According to r2SCAN+rVV10, C24H20I2N4O10 (space group P-1, no. 2) has a volume of 10.3 Å³/atom. At the r2SCAN level, SrNiCuGe (space group R3m, no. 160) shows a volume of 19.7 Å³/atom. According to r2SCAN, BaPbCu2F8 (space group I422, no. 97) has a volume of 15.5 Å³/atom. According to r2SCAN, Li2MgPdO4 (space group P2/m, no. 10) has a volume of 9.2 Å³/atom. According to r2SCAN+rVV10, C16H24AgKN4O12 (space group I4/m, no. 87) has a volume of 9.1 Å³/atom. Experimentally, it has a volume of 9.69 Å³/atom (100 K, diffraction). According to r2SCAN+U, MnOF (space group R-3m, no. 166) has a volume of 10.2 Å³/atom. At the r2SCAN level, Sc3GaO (space group P6_3/mmc, no. 194) shows a volume of 16.6 Å³/atom. According to r2SCAN, ordered Sr0.5Ca0.5Pd2Ge (space group P-6m2, no. 187) has a volume of 20.7 Å³/atom. According to r2SCAN, CsPb2GaF8 (space group P-1) has a volume of 16.9 Å³/atom. According to r2SCAN+rVV10, Pt3Bi4Te2 (space group P31m, no. 157) has a volume of 26.3 Å³/atom. According to r2SCAN+U, Ba5Cr3O12F (space group P6_3, no. 173) has a volume of 17.6 Å³/atom. According to r2SCAN+rVV10, C16H12O5S (space group P-1, no. 2) has a volume of 9.7 Å³/atom.